formula; symmetry; system; observed; theory; remark; volume per atom [Å³ per atom]
hexagonal Zn2LiSr2Sb3; P63/mmc; at 0.5 GPa; -; r²SCAN; -; 27.3
SnGe4Se5; Immm; -2% uniaxial strain along [001]; -; r²SCAN; -; 23.0
rhombohedral MoSi4C5; R3m; -; -; PBEsol; -; 10.8
ZrTi3Si3Ge; Pm; -; -; PBEsol; -; 15.5
orthorhombic InFeMn; Pnma; -; -; HSE06; doubtful: it relaxed to a cell whose proportions differ from the given one's by over 8%; 17.4
orthorhombic TiCrH5; Immm; -; -; r²SCAN; -; 9.2
cubic MoO2; Pa-3; -; MoO2 (P21/c): volume 10.96 Å³/atom (diffraction); MACE-MPA-0 (machine-learned potential); -; 11.3
monoclinic ordered YGa0.5Al0.5N2; C2/m; +0.5% uniaxial strain along [010]; -; r²SCAN; -; 11.7